First-principles data

Q: What does DFT-r2SCAN give for NbMnAs (Pnma, orthorhombic)?
A: The mass density is 8.20 g cm⁻³, the energy relative to competing phases is 2 meV per atom, the E$_{coh}$ is 4.70 eV atom⁻¹ and the total density of states (TDOS) at E$_F$ is 0.45 per eV per atom.

Task: estimate the PBEsol+DMFT at 600 K, paramagnetic result for Ba2CoWO6 (Fm-3m) (double counting: following, kelvin: 600).
Answer: paramagnetic bandgap E$_g$ calculated with DMFT 2.4 eV, largest long-lived local moment along one axis in paramagnetic DMFT 2.9 Bohr magnetons and largest equal-time local moment along one axis in DMFT 2.90 Bohr magnetons
Measurements on Ba2CoWO6 (Fm-3m) find a band gap of 2.46 eV (powder, diffuse reflectance).

Task: estimate the rev-vdW-DF2 result for CsRbO (R-3m).
Answer: mass density 4.22 g cm⁻³ and energy relative to competing phases 13 meV per atom

Q: What does DFT-r2SCAN give for Zr$_2$BS MAX phase?
A: The theoretical bandgap is 0.00 eV.

Task: estimate the DFT-HSE06 result for Ni2P2O7 (C2/m).
Answer: theoretical bandgap 5.31 eV

Q: What does DFT-r2SCAN give for Co$_2$Be$_9$Si (P$\bar{4}$m2, tetragonal)?
A: The atomic volume is 8.1 Å3/atom.

Task: estimate the DFT-r2SCAN result for SiO$_2$ (Cmc2$_1$, orthorhombic).
Answer: atomic volume 17.1 Å3/atom
In experiments on SiO2 (Cmc21), the volume is 16.90 Å³/atom (150 K, diffraction).

Q: What does DFT-r2SCAN give for AgGaTe$_2$ (Pna2$_1$, orthorhombic)?
A: The mass density is 5.84 g cm⁻³, the energy relative to competing phases is -38 meV per atom and the E$_{coh}$ is 2.90 eV atom⁻¹.
Experiment gives AgGaTe2 (I-42d) a cohesive energy of 2.81 eV per atom (mass spectrometry). Experiment gives AgGaTe2 (chalcopyrite, I-42d) a density of 6.08 g/cm³ (298 K).